Computed values

Compound, Space group, System, Theory, Remark, Result, experimental value
MnFeCoNi, No. 59, 1/1 SL, GGA-PBEsol, -, D(E) averaged from about 0.4 eV below to about 0.4 eV above E_F 1.191 states/eV per atom; spin polarization P close to the Fermi level -18.17 %; largest local spin magnetic moment μ_spin 2.790 μ_B, -
NiMn, No. 187, -, GGA-PBEsol, doubtful, atomic volume 10 Å³/atom, NiMn (P4/mmm): volume = 11.89 Å³/atom (diffraction)
PtPdTe2Se2, No. 3, 2/2 SL, GGA-PBEsol, -, atomic volume 22 Å³/atom, -
PtS2, -, "freestanding sheet, two monolayers in the same orientation, sulfur above sulfur", LDA, -, EA 5.0 eV, -
Hf2NbWO8, No. 1, 1/1 SL, LDA, -, calculated band gap 0.0 eV, -
TaVNb2N4, Pmm2, 2 + 2 superlattice, LDA, -, atomic volume 10 Å³/atom, -
Na6ZnAl2, No. 12, -, SevenNet-l3i5 (machine-learned potential), -, atomic volume 28 Å³/atom, -
Sb2Te3, -, "freestanding sheet, parallel-stacked bilayer, Te on top of Sb", r²SCAN, -, EA 4.1 eV, -
ordered Zn0.5Cd0.5S, No. 47, 3/3 SL, PET-MAD-S 1.6 (machine-learned potential), -, atomic volume 18 Å³/atom, -
ordered GaSe0.5S0.5, -, "freestanding sheet, parallel-stacked bilayer, S on top of Ga", HSE06@PBE, doubtful, ionisation energy 5.9 eV, -
RbAu3PI, No. 156, -, SevenNet-l3i5 (machine-learned potential), -, atomic volume 35 Å³/atom, -
Bi2SeTe2, -, "freestanding sheet, 2L, θ = 180°, Te atop Te", vdW-DF-cx, -, EA 4.5 eV, -
AuCuSn, No. 139, -, r²SCAN, -, D(E) averaged from about 0.4 eV below to about 0.4 eV above E_F 0.293 states/eV per atom, -
AlInMnNi, No. 123, 4/4 SL, GGA-PBE, -, calculated band gap 0.0 eV, -
ordered Cs0.25K0.25Na0.5Au, No. 47, 1/1 SL, MACE-MPA-0 (machine-learned potential), -, K_0 18 GPa, -
SnPbGeSi, No. 115, 4/4 SL, GGA-PBEsol, -, enthalpy of formation 0.2 eV/atom, -